Q: What does LDA give for Sc2AlN3 (space group Immm, #71) (remark: doubtful: it includes the strain energy of another functional's geometry)?
A: The formation energy is -2.0 eV/atom.

Q: What does PBE give for ordered Mg0.25Cd0.75S (space group Pm-3m, #221)?
A: The highest zone-centre vibration of the computed cell is 246.4 cm⁻¹ and the energy of mixing from CdS and MgS in the Fm-3m structure is 20.39 meV/atom.

Q: What does PBE0@PBE give for the (11-20) surface of MgZnTe2 (space group R3m) (4.4 Å film)?
A: The electron affinity is 2.4 eV.

Task: estimate the PBE+D3 result for a CsSrCl3(110) slab (space group Cmcm, #63) (16.5 Å thin film).
Answer: theoretical band gap 5.0 eV

Task: estimate the PBEsol result for a fcc La(311) slab (10.8 Å thin film).
Answer: mean distance to the nearest neighbour 3.505 Å, distance between the film's outermost nuclei 8.882 Å and shortest distance between two atoms 3.483 Å

Task: estimate the HSEsol result for Cr2F5 (space group C2/c, #15).
Answer: theoretical widest gap near the Fermi level 2.484 eV, theoretical gap between filled and empty levels 2.484 eV and largest spin moment on one atom 3.068 μB
Experiment gives it an ordered moment of 3.59 μB (for Cr, 2 K, neutron powder diffraction).

Task: estimate the WC result for ZnInGaTe4 (space group I-4, #82).
Answer: formation energy -0.3 eV/atom

Q: What does PBEsol give for the (010) surface of CdHg2Te3 (space group Imm2) (13.8 Å film)?
A: The electron affinity is 4.4 eV.